Experiment gives AgSbSe2 (halite, Fm-3m) at ambient pressure a density of 6.6 g/cm³. We ran GGA-PBEsol on AgSbSe2 [P3m1, No. 156] (at 4 GPa) and found that its lattice constant a is 4.589 Å, its lattice constant c is 5.824 Å, its density is 6.059 g/cm³, its mean distance to the nearest neighbour is 2.578 Å, its shortest distance from Ag to its first shell of neighbours is 2.611 Å and its longest distance from Ag to its first shell of neighbours is 2.668 Å.
When Ba3Mg2HgB3O9F3 [R3, No. 146] is calculated with GGA-PBE, the energy of formation is -2.70 eV/atom.
When HgBe2SeTe2 [I-4m2, No. 119] is calculated with GGA-PBE, the density is 6.143 g/cm³, the mean distance to the nearest neighbour is 2.467 Å, the lattice constant a is 4.072 Å, the lattice constant c is 18.02 Å and the mean distance from the Be site to its 4 nearest neighbours is 2.406 Å.
When a sheet of WTe2 (+1.6% uniaxial strain in its plane, at right angles to a shortest lattice vector, other dimensions held) is calculated with GGA-PBEsol (remark: without LO-TO splitting), the top optical phonon is 247 cm-1.
We ran GGA-PBE on Na4NCl [P-6m2, No. 187] (remark: doubtful) and found that its lattice constant c is 8.013 Å.
When fcc W is calculated with GGA-PBEsol, the density of states within about 0.2 eV of the Fermi level is 1.255 states/eV per atom and the mean Fermi velocity is 4.856 10⁵ m/s.
We ran GGA-PBE on RuCoAl2 [P4/mmm, No. 123] (+2% uniaxial strain along [110], other dimensions held) and found that its calculated band gap is 0.00 eV.
When Zr3TiSi4 [Pm, No. 6] (-3% uniaxial strain along [010], other dimensions held) is calculated with GGA-PBEsol, the calculated band gap is 0.00 eV.
We ran r²SCAN on Lu2Y3V2O12 [C2/m, No. 12] and found that its largest spin moment on one atom is 0.520 μB.
We ran r²SCAN on In2Al2AsSb3 [Imm2, No. 44] (at 0.5 GPa) and found that its volume is 24.8 Å³/atom.
Experiment gives unstrained ScN (rock-salt, Fm-3m) a smallest direct gap of 2.1 eV. We ran HSE on ScN [F-43m, No. 216] (on the lattice of InN) and found that its calculated smallest direct gap is 3.556 eV.
When Ni2In (P63/mmc) at ambient pressure is measured, the volume is 12.97 Å³/atom (diffraction). We ran MACE-MPA-0 (machine-learned potential) on hexagonal Ni2In [P63/mmc] (at 8 GPa) and found that its volume is 13.4 Å³/atom.
When BaHgAs [P6_3/mmc, No. 194] is calculated with GGA-PBEsol, the density of states within about 0.2 eV of the Fermi level is 0.575 states/eV per atom.
We ran GGA-PBEsol on hcp Zn (remark: doubtful) and found that its mean Fermi velocity is 14.92 10⁵ m/s.
We ran rev-vdW-DF2 on PtPdSe2S2 [P-1, No. 2] (-2% uniaxial strain along [001]) and found that its longest distance from S to its first shell of neighbours is 2.371 Å.
We ran MACE-MPA-0 (machine-learned potential) on KCrSe2 [R-3m, No. 166] (+1.5% biaxial strain in the (0001) plane, other dimensions held) and found that its energy relative to the unstrained cell is 3.637 meV/atom and its mean in-plane stress, positive in tension is 1.571 GPa.